Computed values

DFT-LDA run on V2CN (P4/mmm) finished: energy of formation = -1.02 eV per atom
DFT-LDA run on Bi2O2Se (I4/mmm) finished: energy of formation = -1.17 eV per atom [observed: formation enthalpy = -438 kJ/mol, or -0.907 eV per atom (give or take 0.035, at 298 K, from decomposition pressures)]
DFT (PBE) run on TaMoN2 (P-3m1) finished: energy of formation = -0.67 eV per atom
DFT (PBEsol) run on monoclinic Hf1 Si4 Ta1 (P21/m, monoclinic) finished: energy of formation = -0.50 eV per atom
MACE-MPA-0 (machine-learned potential) run on tetragonal Hf4 N3 (I4/mmm, tetragonal) finished: energy of formation = -1.61 eV per atom
r2SCAN meta-GGA run on cubic Bi1 Sb3 Y4 (Pm-3m, cubic) finished: energy of formation = -1.35 eV per atom
r2SCAN+D4 run on fluorite-type LaH2 (Fm-3m) finished: energy of formation = -0.80 eV per atom [observed: formation enthalpy = -201.3 kJ/mol (cubic, 298 K)]
DFT-LDA run on trigonal Ge1 Si4 Sn1 (P3m1, trigonal) (remark: doubtful: it includes the strain energy of another functional's geometry) finished: energy of formation = 0.09 eV per atom
DFT (PBEsol) run on rhombohedral Al3 In3 O12 Sc2 (R3, rhombohedral) finished: energy of formation = -2.65 eV per atom
MACE-MPA-0+D3(BJ) (machine-learned potential) run on orthorhombic Mg1 O4 Sn3 (Pmm2, orthorhombic) finished: energy of formation = -1.71 eV per atom
PET-OMat-S (machine-learned potential) run on Janus PtSSe (remark: doubtful: it includes the strain energy of another functional's geometry) finished: energy of formation = -0.34 eV per atom
PET-OMAD-S (machine-learned potential) run on cubic Ag1 Cl6 Cs1 K1 Sb1 (F-43m, cubic) finished: energy of formation = -1.29 eV per atom
DFT (PBE) run on cubic Au1 Co3 (Pm-3m, cubic) finished: energy of formation = 0.17 eV per atom
DFT (PBE) run on monoclinic Ag2 Cl5 Cu2 Li1 (Cm, monoclinic) finished: energy of formation = -0.82 eV per atom
DFT (PBE) run on B1 lead(II) selenide finished: energy of formation = -0.57 eV per atom [observed: formation enthalpy = -24.6 kcal/mol (298 K)]
DFT-LDA run on monoclinic Hf2 S6 Ti1 (C2/m, monoclinic) (remark: doubtful: it includes the strain energy of another functional's geometry) finished: energy of formation = -1.61 eV per atom
DFT (PBE) run on cubic Nb3 Sb1 (Pm-3n, cubic) finished: energy of formation = -0.29 eV per atom
PET-OMat-S (machine-learned potential) run on rhombohedral V1 Zn3 Zr2 (R-3m, rhombohedral) finished: energy of formation = -0.16 eV per atom
PET-OMat-S (machine-learned potential) run on monoclinic Pt1 Se4 Sn1 (C2/m, monoclinic), 2D form, 1 layer thick (remark: doubtful: it includes the strain energy of another functional's geometry) finished: energy of formation = -0.39 eV per atom
PBE+D3(BJ) run on monoclinic Ca1 Cl8 Mg3 (C2/m, monoclinic) finished: energy of formation = -2.13 eV per atom
MACE-MPA-0+D3(BJ) (machine-learned potential) run on ScGa3O6 (R-3) finished: energy of formation = -2.41 eV per atom
DFT-LDA run on cubic palladium ditelluride (Pa-3, cubic) (remark: doubtful: it includes the strain energy of another functional's geometry) finished: energy of formation = -0.27 eV per atom [observed: PdTe2 (P-3m1): formation enthalpy = -75.75 kJ/mol (298.15 K, solution calorimetry)]
MACE-MPA-0+D3(BJ) (machine-learned potential) run on orthorhombic Al1 B2 N3 (Cmc21, orthorhombic) finished: energy of formation = -1.23 eV per atom
PBE+D3(BJ) run on monoclinic Bi1 In1 Se3 (C2/m, monoclinic), 2D form, 1 layer thick finished: energy of formation = -0.38 eV per atom
MACE-MPA-0 (machine-learned potential) run on monoclinic Co1 Ni2 Pd1 (C2/m, monoclinic) finished: energy of formation = 0.06 eV per atom
DFT-LDA run on 1T-hafnium(IV) selenide (P-3m1, trigonal) finished: energy of formation = -1.33 eV per atom
SevenNet-l3i5 (machine-learned potential) run on In2GaSbAs2 (P3m1) finished: energy of formation = -0.22 eV per atom
r2SCAN+D3(BJ) run on monoclinic Bi1 Sb1 Se1 Te2 (P21/m, monoclinic), 2D form, 1 layer thick finished: energy of formation = -0.21 eV per atom
DFT-LDA run on tetragonal Ge1 Mg4 O8 Zr1 (I-4, tetragonal) (remark: doubtful: it includes the strain energy of another functional's geometry) finished: energy of formation = -2.84 eV per atom
DFT (PBEsol) run on rhombohedral thallium bismuth ditelluride (R-3m, rhombohedral) finished: energy of formation = -0.27 eV per atom
SevenNet-0 (machine-learned potential) run on tetragonal O4 S1 Se3 Th4 (I4mm, tetragonal) finished: energy of formation = -2.97 eV per atom
revPBE run on monoclinic niobium diarsenide (C2/m, monoclinic) (remark: doubtful: it includes the strain energy of another functional's geometry) finished: energy of formation = -0.44 eV per atom